DFT results

compound, space group, case, theory, remark, result, measured
tetragonal B2Ce3N3Ni2, #139, -, PBE, -, modulus of rigidity (G) 87 GPa; tensile modulus 221 GPa, -
LaGdSc2O6, Pmc21, -, PBE, -, ΔEf -3.50 eV per atom, -
tetragonal Ge2SrZn2, #139, -, r2SCAN, -, ΔEf -0.42 eV per atom, -
orthorhombic Cs2InKP2, #72, -, HSE06, -, theoretical band-gap energy 1.62 eV, -
hexagonal Bi4PbPt3, #194, -, r2SCAN, -, crystallographic density Dx 11.93 g/cm^3; cohesive energy per atom 3.84 eV per atom; total DOS at the Fermi energy 0.47 per eV per atom, -
rhombohedral AlO3V, #148, -, r²SCAN+U, -, crystallographic density Dx 4.48 g/cm^3; energy above the convex hull of competing phases 19 meV atom⁻¹, -
NiF3, R-3, transition: Curie, "PBE+U linear response, mean field", -, Curie temperature TC in the mean-field approximation (linear-response method) 235 K, -
cubic CaRu2, #227, -, r2SCAN, -, average volume per atom 17.9 Å³/atom, -
tetragonal OPmSbZn, #129, -, PBEsol, 4f moments left out, magnetic moment per atom 0.00 μB/atom, -
monoclinic Mo2NbSrTe3, #6, -, r2SCAN, -, average volume per atom 25.9 Å³/atom, -
monoclinic I6YZr, #10, -, r²SCAN+rVV10, -, average volume per atom 40.0 Å³/atom, -
monoclinic CuF5Fe, #10, -, PBE, -, maximum on-site magnetic moment 3.78 μ_B; saturation magnetization 0.43 T; energy gain of the FM state over the most stable alternative spin configuration 27 meV per magnetic atom, -
LaBiTiO6, P312, -, PBE, -, magnetic moment per atom 0.00 μB/atom, -
tetragonal ClOTh2, #129, -, r²SCAN+rVV10, -, average volume per atom 24.5 Å³/atom, -
tetragonal AsCuSe4Zn, #82, -, r²SCAN+rVV10, -, ΔEf -0.29 eV per atom, -
orthorhombic AsNbRh, #62, -, r2SCAN, -, theoretical band-gap energy 0.00 eV, -
tetragonal BaBe2N2, #140, -, PBE, -, magnetic moment per atom 0.00 μB/atom, -
monoclinic Ba2FeMnO5, #9, -, r2SCAN, -, magnetic moment per atom 0.00 μB/atom, -
monoclinic AuHg2ITe2, #5, -, r²SCAN+rVV10, -, theoretical band-gap energy 1.70 eV, -
Ti7In2B10, P-6m2, -, PBE, -, crystallographic density Dx 5.40 g/cm^3; energy above the convex hull of competing phases 4 meV atom⁻¹; cohesive energy per atom 6.37 eV per atom; total DOS at the Fermi energy 0.25 per eV per atom, -
orthorhombic AgI (silver monoiodide), #59, -, r2SCAN, -, average volume per atom 34.5 Å³/atom, AgI (P6mm): volume = 34.45 Å³/atom (diffraction)
orthorhombic Ca2GaPt, #38, -, r2SCAN, -, magnetic moment per atom 0.00 μB/atom, -
Rb2SiF6, P-3m1, -, r2SCAN, -, magnetic moment per atom 0.00 μB/atom, -
vacancy-ordered double perovskite cesium hexaiodoplatinate(IV), -, -, rev-vdW-DF2, -, ΔEf -0.85 eV per atom, -
orthorhombic Cu2KNbS4, #40, -, r²SCAN+rVV10, -, magnetic moment per atom 0.00 μB/atom, -
tetragonal AlF6LiV, #102, -, r²SCAN+U, -, ΔEf -3.44 eV per atom, -
cubic CaCs2H6Os, #225, -, r2SCAN, -, ΔEf -0.20 eV per atom, -
tetragonal CdN2Sr2, #139, spin-restricted, r2SCAN, -, crystallographic density Dx 5.16 g/cm^3; cohesive energy per atom 3.39 eV per atom, -
rhombohedral LaO6Ra2Ta, #146, -, r²SCANh, -, theoretical band-gap energy 4.62 eV, -
AlCTi2 MAX phase, -, -, r2SCAN, -, crystallographic density Dx 4.04 g/cm^3; energy above the convex hull of competing phases -13 meV atom⁻¹; cohesive energy per atom 5.94 eV per atom; total DOS at the Fermi energy 0.31 per eV per atom, density = 4.1 g/cm³ (211 MAX phase)
SiH2BrF, Cmc21, -, HSE06, -, theoretical direct band gap 6.07 eV, -
Gd2S3-type scandium sesquioxide, -, -, HSE06, -, ΔEf -3.56 eV per atom, "Sc2O3 (Ia-3): formation enthalpy = -1910.6 kJ/mol, or -3.9604 eV/atom"